Computed values

Measurements on GaAs (P63mc) find a highest zone-centre phonon of 267 cm⁻¹ (nanostructure, Raman scattering at room temperature). At the PBE level, wurtzite GaAs (remark: without LO-TO splitting) shows a highest-frequency Γ mode without LO–TO splitting of 247 cm⁻¹.

According to PBE, ErV4GeSi (Pnnm) has a unit-cell parameter a of 7.027 Å, a lattice constant b of 15.35 Å and a cell length c of 4.268 Å.

At the PET-MAD-S 1.6 (machine-learned potential) level, Pb3Si2C3 (Pm) shows a lowest optical-branch frequency at the BZ center (negative for an imaginary mode) of 37.32 cm⁻¹.

At the PBE level, Ca$_{2}$PbSnO$_{6}$ (Pmm2, orthorhombic) (on the lattice of Ca2TiSnO6) shows an effective mass of electrons of 0.23 m_e.

According to LDA, GeS$_{2}$ (I$\bar{4}$2d, tetragonal) (on the lattice of SiS2) has a static dielectric constant ε$_{0}$ of 10.

At the PBE level, TiTa (P4/mmm) shows a theoretical density of 10.59 g/cm³, an average nearest-neighbor distance of 2.799 Å, a unit-cell parameter a of 2.799 Å, a cell length c of 4.580 Å and an average of the 12 shortest interatomic distances from the Ti site of 2.951 Å.

At the PET-MAD-S 1.6+D3(BJ) (machine-learned potential) level, CdZnAsI (R3m, rhombohedral) shows a formation energy from the elements of -0.4 eV atom⁻¹.

According to LDA, MnAl (Pm-3m) (on the lattice of MnFe) has a density of states N(E) averaged over approximately E$_{F}$ ± 0.2 eV of 1.062 states/eV per atom, a mean Fermi velocity ⟨v$_{F}$⟩ of 3.091 10⁵ m/s, a spin polarization P close to the Fermi level of -74.11 %, an elastic tensor component C$_{11}$ of 314.1 GPa, an elastic tensor component C$_{12}$ of 326.7 GPa and an elastic tensor component C$_{44}$ of 193.8 GPa.

At the rev-vdW-DF2 level, MoReTe$_{4}$ (Cm, monoclinic) shows a theoretical density of 8.515 g/cm³, an average nearest-neighbor distance of 2.704 Å, a unit-cell parameter a of 14.75 Å, a lattice constant b of 3.416 Å, a cell length c of 6.228 Å and an interaxial angle β in the conventional cell of 99.98 deg.

According to PBEsol, ordered PbS$_{0.6}$Se$_{0.4}$ (R$\bar{3}$m, rhombohedral) has a theoretical band gap of 0.2 eV.

Experimentally, SiC (alpha, wurtzite, P63mc) has an electron mass of 0.6 m_e (300 K). According to PBE+D3(BJ), 24R-SiC (R3m, rhombohedral) has an effective mass of electrons of 0.46 m_e.

In experiments on K2SeBr6 (Fm-3m), the C11 is 23.2 GPa (Brillouin scattering / ultrasonics), the C12 is 13.5 GPa (Brillouin scattering / ultrasonics) and the C44 is 9.3 GPa (Brillouin scattering / ultrasonics). According to r2SCAN, K$_{2}$SeBr$_{6}$ (Fm$\bar{3}$m, cubic) has a Hill-averaged shear modulus G$_{H}$ of 7.75 GPa, a Young's modulus E in the Hill approximation of 19.86 GPa, an elastic tensor component C$_{11}$ of 22.40 GPa, an elastic tensor component C$_{12}$ of 11.51 GPa and an elastic tensor component C$_{44}$ of 9.82 GPa.

At the MACE-MPA-0 (machine-learned potential) level, Hf4Al3C6 (P63/mmc) (remark: without LO-TO splitting) shows a highest-frequency Γ mode without LO–TO splitting of 774 cm⁻¹.

At the PET-MAD-S 1.6 (machine-learned potential) level, ZrTa$_{4}$C$_{5}$ (R$\bar{3}$m, rhombohedral) (+1.6% uniaxial strain along [0001]) shows a V/N of 12 Å3/atom.

According to SevenNet-0+D3(BJ) (machine-learned potential), Li2RhScO4 (P-3m1) (at 7.5 GPa) has a V/N of 12 Å3/atom.

According to PET-OMAD-S (machine-learned potential), Ge$_{11}$C$_{3}$ (Cm, monoclinic) has a V/N of 17 Å3/atom.

According to MACE-MPA-0 (machine-learned potential), ordered Hf$_{0.5}$Ti$_{0.5}$B$_{2}$ (P6/mmm, hexagonal) (+3.6% uniaxial strain along [0001], other dimensions held) (remark: without LO-TO splitting) has a highest-frequency Γ mode without LO–TO splitting of 772 cm⁻¹.

In experiments on unstrained AlSb (F-43m), the electronic permittivity is 10.24 (300 K). At the LDA level, AlSb (F-43m) (-1.5% biaxial strain in the (001) plane) shows a lowest optical-branch frequency at the BZ center (negative for an imaginary mode) of 320.3 cm⁻¹ and an average ε$_{∞}$ of 11.76.

According to PBEsol, TaNbP2 (Imm2) (+1% biaxial strain in the (100) plane) (remark: without LO-TO splitting) has a highest-frequency Γ mode without LO–TO splitting of 393 cm⁻¹.

According to PBEsol+D3, ZnSnO$_{2}$ (P4mm, tetragonal) has an effective mass of electrons of 0.47 m_e.

At the r²SCAN+rVV10 level, BePtS$_{3}$ (Cmcm, orthorhombic) (at 4 GPa) (remark: doubtful) shows a density of states N(E) averaged over approximately E$_{F}$ ± 0.2 eV of 0.059 states/eV per atom.

At the PBEsol level, ordered Hf$_{0.5}$Zr$_{0.5}$O$_{2}$ (Pmmn, orthorhombic) (+2% biaxial strain in the (001) plane) shows a unit-cell parameter a of 3.640 Å, a lattice constant b of 3.641 Å, a cell length c of 10.23 Å, a theoretical density of 8.174 g/cm³, an average nearest-neighbor distance of 2.086 Å and a shortest Zr–X distance (X in the first shell) of 2.090 Å.

According to LDA, Ruddlesden-Popper Sr2TiO4 (I4/mmm) (+1.5% biaxial strain in the (100) plane, other dimensions held) has a theoretical minimum direct energy gap of 2.107 eV.

According to rev-vdW-DF2, Ge2SbGaTe5 (P3m1) has a unit-cell parameter a of 4.195 Å, a cell length c of 16.77 Å, a theoretical density of 6.334 g/cm³, an average nearest-neighbor distance of 2.928 Å, a shortest Sb–X distance (X in the first shell) of 3.003 Å and a maximum first-shell bond length around antimony of 3.186 Å.

Experimentally, unstrained Cu7In3 (P-1) has a volume of 14.67 Å³/atom (diffraction). At the PBE level, Cu$_{7}$In$_{3}$ (C2, monoclinic) (+2% uniaxial strain along [010]) shows a V/N of 15 Å3/atom.

At the PBE level, Sc3V3Bi2 (Amm2) (remark: doubtful) shows a formation energy from the elements of 0.1 eV atom⁻¹.

At the PW91 level, SrAl$_{2}$B$_{2}$S$_{7}$ (R32, rhombohedral) shows an effective mass of electrons of 0.94 m_e.

According to PBE+U, MnZn$_{3}$Cr$_{8}$O$_{16}$ (C222, orthorhombic) has a unit-cell parameter a of 8.471 Å, a lattice constant b of 8.518 Å and a cell length c of 8.523 Å.

According to PBE+U, K$_{2}$Ti$_{7}$Mn$_{2}$O$_{19}$ (C2/m, monoclinic) has a V/N of 12 Å3/atom.

According to PBE+D3(BJ)+SOC, Cs$_{2}$LiLuCl$_{6}$ (R$\bar{3}$m, rhombohedral) (remark: doubtful: it includes the strain energy of another functional's geometry) has a formation energy from the elements of -2.3 eV atom⁻¹.

At the r2SCAN level, PtCuAl$_{4}$ (Cmmm, orthorhombic) (at 6 GPa) shows a maximum first-shell bond length around platinum of 2.826 Å and a volume change of -4.462 %.

According to PBE, BAl$_{2}$AsSb$_{2}$ (P3m1, trigonal) has a lowest optical-branch frequency at the BZ center (negative for an imaginary mode) of 48.85 cm⁻¹.